Q: What does DFT (r2SCAN) give for a neutral vacancy on the calcium sublattice (VCa) in CaIr2Zn4 (space group I4/mmm) (28-atom cell)?
A: The mean outward shift of the defect site's first shell of neighbours is -0.481 Å and the largest shift of a host atom is 0.481 Å.

Task: estimate the DFT (LDA) result for NiPtSn (space group P21/m).
Answer: density of states within about 0.4 eV of the Fermi level 0.622 states/eV per atom

Q: What does hybrid DFT (HSE06) give for a (10-10)-oriented ThNiAl surface (space group P-62m) (12.0 Å film) (remark: doubtful: it includes the strain energy of another functional's geometry)?
A: The surface energy is 1.6 J/m2.

Q: What does hybrid DFT (HSE06) give for La4Al3O10 (space group I4/mmm)?
A: The density of states within about 0.4 eV of the Fermi level is 0.103 states/eV per atom.

Q: What does DFT (PBEsol) give for CdCuBi4S8 (space group C2/m)?
A: The volume is 23 Å³/atom.

Task: estimate the SCAN result for a neutral platinum-on-silver antisite defect (PtAg) in Pt2AgS3 (space group P-3m1) (36-atom cell).
Answer: net spin moment of the cell 0.906 μB and largest spin moment on one atom 0.319 μB

Q: What does r2SCAN+SOC give for a (100)-oriented Pd13Si2 surface (space group P-1) (9.7 Å film)?
A: The work function is 4.6 eV.

Q: What does DFT (PBEsol) give for a thin film exposing the (100) face of MgLaIrGe2 (about 12 Å thick, with Sc for the outermost La)?
A: The mean distance to the nearest neighbour is 2.600 Å, the height between the outermost atoms is 10.97 Å and the distance from a replaced site to the nearest atom of the rest of the film is 2.860 Å.

Task: estimate the SevenNet-0 (machine-learned potential) result for Gd2Pd4SiGe3 (space group Amm2).
Answer: formation energy -0.9 eV/atom

Q: What does GAM give for a (010)-oriented Yb2OS2 surface (space group P21/c) (13.4 Å film) (remark: 4f levels left out)?
A: The electron affinity is 3.3 eV.

Task: estimate the TM result for a (11-20)-oriented ZrTi2Pt3Si3 surface (space group P3m1) (6.3 Å film) (remark: doubtful: it includes the strain energy of another functional's geometry).
Answer: surface energy 2.3 J/m2

Task: estimate the PET-OMat-S (machine-learned potential) result for SnGe3Si9C (space group Cm).
Answer: shear modulus (Hill average) 52.13 GPa, Young's modulus (Hill average) 128.2 GPa, highest zone-centre vibration of the computed cell 688.7 cm⁻¹, energy of mixing from Ge4Si9C and Sn4Si9C in the Cm structure 9.445 meV/atom, Poisson's ratio (Hill average) 0.229 and longitudinal speed of sound in a polycrystal 6.463 km/s

Q: What does DFT (PBEsol) give for a neutral vacancy on the chlorine sublattice (VCl) (site 1 of 3) in Cs2AgCl3 (space group Pnma) (48-atom cell, from the pure elements)?
A: The formation energy is 3.6 eV.

Task: estimate the DFT (r2SCAN) result for a (100)-oriented Cs2NiH4 surface (space group I4/mmm) (12.2 Å film).
Answer: surface energy 0.2 J/m2

Task: estimate the rev-vdW-DF2 result for TlCdSbBr6 (space group P312).
Answer: hole mass (harmonic mean over directions) 1.899 m_e

Task: estimate the DFT (PBEsol) result for SrPt2As2 (space group P21/c).
Answer: density of states within about 0.4 eV of the Fermi level 0.452 states/eV per atom

Experiment gives ZnAs2 (monoclinic, P21/c) a band gap of 1.05 eV (exciton optical spectroscopy).
Task: estimate the DFT (PBEsol) result for zinc diarsenide (space group I4122).
Answer: calculated widest gap near the Fermi level 0.292 eV and calculated gap between filled and empty levels 0.292 eV

Q: What does DFT (r2SCAN) give for VCrGe2O8 (space group Imm2)?
A: The bulk modulus is 250 GPa.

Q: What does GFN1-xTB (tight binding) give for Ge5Si3C6 (space group Cm)?
A: The density of states within about 0.4 eV of the Fermi level is 0.123 states/eV per atom.

Task: estimate the optPBE-vdW result for the (111) surface of Y3Al (space group Pm-3m) (10.9 Å film).
Answer: density of states within about 0.2 eV of the Fermi level 1.437 states/eV per atom

Task: estimate the r2SCAN+rVV10 result for CsBiSTe (space group R3m) (remark: doubtful).
Answer: hole mass (harmonic mean over directions) 0.670 m_e

Task: estimate the r2SCAN+D3(BJ)-ATM+SOC result for neutral nitrogen at an interstitial site (N_{i}) in Mg3Y3PdCuGa (space group P3) (27-atom cell, from the pure elements) (remark: doubtful: it includes the strain energy of another functional's geometry).
Answer: formation energy -2.2 eV

Q: What does HISS give for the (100) surface of BaMg2O3 (space group Immm) (8.9 Å film)?
A: The calculated band gap is 4.2 eV.

Q: What does HSE12s give for a (100)-oriented ScFeSi surface (space group P4/nmm) (5.8 Å film)?
A: The density of states within about 0.2 eV of the Fermi level is 0.551 states/eV per atom.